r²SCAN predicts that YPrO3 in Pnma, no. 62 has a formation energy from the elements of -3.69 eV atom⁻¹. r²SCAN gives InZr3N2 in P-6m2 a shear modulus G of 99 GPa and a Young's modulus of 247 GPa. r2SCAN+rVV10 gives In2Mg2Se4S in P-3m1, no. 164 a formation energy from the elements of -1.05 eV atom⁻¹. r²SCAN gives LiSi3P3 in Pbam, no. 55 a bulk elastic modulus of 27 GPa. G0W0 with the Bethe-Salpeter equation (from r2SCAN) predicts that P2Te2O9 in Cc, no. 9 has a theoretical Eg^opt (G0W0+BSE) of 5.14 eV, a lowest direct excitonic transition energy from G₀W₀ and the Bethe–Salpeter equation of 5.16 eV and a theoretical exciton binding energy included in the optical gap of 0.90 eV. As measured, P2Te2O9 (Cc) has a band gap of 4.3 eV. r²SCAN predicts that Sn7Ag24Fe in Imm2, no. 44 has a shear modulus G of 25 GPa and a Young's modulus of 68 GPa. GGA-PBEsol gives ScPt8 in I4/mmm a net magnetization of 0.00 μB per atom. r²SCAN gives Al4Ag8Sr in I4/mmm, no. 139 a net magnetization of 0.00 μB per atom. r²SCAN predicts that GaMn6V5 in Immm, no. 71 has a bulk elastic modulus of 87 GPa. r²SCAN gives the (1 1 1) facet of PdNiGe in P4/nmm, no. 129 (spin-paired calculation) a workfunction of 4.91 eV. r²SCAN gives a neutral Sc vacancy in Sc4MgPt5 in P4/mmm (Sc-rich) an energy of formation of 2.54 eV. RPBE gives the (1 0 1) facet of Sb5Se in Imm2, no. 44 a RPBE ΔE_ads(*H) of 0.57 eV, a DFT-RPBE OH adsorption energy of 0.70 eV and a RPBE-calculated ΔE_ads(H) − ΔE_ads(OH) of -0.12 eV.